According to SevenNet-l3i5 (machine-learned potential), the iron cobalt boride FeCoB₂ (I-4m2) has a K_0 of 225 GPa.

At the DFT (PBE) level, BaSeO4 (F-43m) shows an average volume per atom of 19.2 A^3/atom. In experiments on BaSeO4 (Pnma), the volume is 15.63 Å³/atom (293 K, diffraction).

At the RPBE level, LaScO3 (P3m1) shows an average volume per atom of 14.7 A^3/atom. Experiment gives LaScO3 (Pnma) a volume of 13.31 Å³/atom (diffraction).

According to MACE-MPA-0 (machine-learned potential), rock-salt silver(I) fluoride (Fm-3m) (biaxial ε_∥ = +1%, (110) plane) has a strain energy per atom of 0.002 meV per atom and a mean in-plane normal stress in the tension-positive convention of 0.004 GPa.

At the GFN1-xTB (tight binding) level, ordered WSe₀.₂₅S₁.₇₅ (Cm) (biaxial ε_∥ = -2.4%, (100) plane) (remark: doubtful) shows a hole conductivity effective mass (directional harmonic mean) of 1.040 m_e.

According to PBE+D3(BJ), the bismuth tantalum carbide BiTaC₂ (P3m1) has a near-Fermi-level density of states (DOS, window half-width ≈ 0.4 eV) of 0.329 states/eV per atom.

According to SevenNet-l3i5 (machine-learned potential), CoPdPt₂Ni₄ intermetallic (Pmmm) has an arithmetic mean of the Voigt and Reuss shear moduli of 74.08 GPa, a polycrystalline Young's modulus (Hill) of 200.0 GPa, a Poisson's ratio ν_H in the Hill approximation of 0.350, a longitudinal sound velocity v_l (polycrystalline) of 4.982 km s⁻¹, a polycrystalline shear wave velocity of 2.395 km s⁻¹ and a Debye temperature Θ_D from the average sound velocity of 343.6 K.

According to PBE+U, the calcium terbium manganese oxide CaTbMn₂O₆ (Pmn2₁) has a unit-cell parameter a of 7.560 Å, a lattice constant b of 5.553 Å and a c-axis lattice parameter of 5.356 Å.

At the revPBE+D3(BJ) level, CaCdAsBr (Pmm2) (remark: doubtful) shows a hole conductivity effective mass (directional harmonic mean) of 1.788 m_e.

At the DFT (PBE) level, CsLuS2O8 (C2/m) (+1.5% biaxial strain in the (100) plane) shows a calculated min. direct gap of 5.530 eV.

At the r2SCAN meta-GGA level, Mg2ZnO3 (P-3m1) (-0.8% uniaxial strain along [0001]) shows an ε(0) of 13.3.

At the PET-OMat-S (machine-learned potential) level, ordered NiGe₀.₅Si₀.₅ (Pmc2₁) shows a formation enthalpy of -0.36 eV atom⁻¹.

At the DFT (PBE) level, the tantalum vanadium selenide TaVSe₅ (I4mm) (remark: doubtful) shows a maximum local spin moment of 0.330 μB.

According to SCAN, the barium lead tin oxide Ba₂PbSnO₆ (P4/mmm) (biaxial ε_∥ = +1%, (001) plane) (remark: doubtful) has a near-Fermi-level density of states (DOS, window half-width ≈ 0.2 eV) of 0.039 states/eV per atom.

At the r2SCAN meta-GGA level, Ga₃AsSb₂ (Imm2) (shear strain of +5.4% between the [010] and [001] directions) shows a calculated min. direct gap of 0.280 eV.

According to r2SCAN+rVV10, magnesium metasilicate (R3m) has a calculated bandgap energy of 0.85 eV. Experiment gives MgSiO3 (enstatite, Pbca) a band gap of 8.8 eV (300 K, normal-incidence specular reflectance).

At the HSE06 hybrid DFT level, the barium mercury oxide BaHgO₂ (R-3m) shows a calculated min. direct gap of 3.929 eV.

At the DFT (PBE) level, Al₃PAs₂ (I-4m2) (+2.4% [001] uniaxial strain) shows a lowest optical phonon frequency at Γ (imaginary shown as negative) of 92.48 cm-1 and an average electronic part of the relative permittivity of 9.142.

At the DFT (PBE) level, the scandium gallium aluminum nitride ScGaAl₂N₄ (Cm) (biaxial ε_∥ = +2.4%, (010) plane) shows an average volume per atom of 12.3 A^3/atom.

According to MACE-MPA-0 (machine-learned potential), the iridium platinum nickel silicide IrPtNi₂Si₄ (Pm) (+1% axial strain along [001] at fixed cross-section) has a strain energy per atom of 1.009 meV per atom and an applied uniaxial stress (σ > 0 for tension) of 2.373 GPa.

According to DFT (PBE), the strontium lead titanium oxide Sr₂PbTiO₆ (P4/mmm) has a formation enthalpy of -2.33 eV atom⁻¹.

According to CHGNet 0.3.0+D3(BJ) (machine-learned potential), ordered ZnS₀.₅Se₀.₅ (R3m) has a K_0 of 85 GPa.

According to PET-OMat-S (machine-learned potential), the rubidium cesium platinum iodide RbCsPtI₆ (F-43m) has a lowest optical phonon frequency at Γ (imaginary shown as negative) of 11.22 cm-1.

According to MACE-MPA-0 (machine-learned potential), α-Ti (P63/mmc) (-0.5% biaxial strain in the (0001) plane) (remark: without LO-TO splitting) has a highest-frequency Γ mode without LO–TO splitting of 118 cm-1.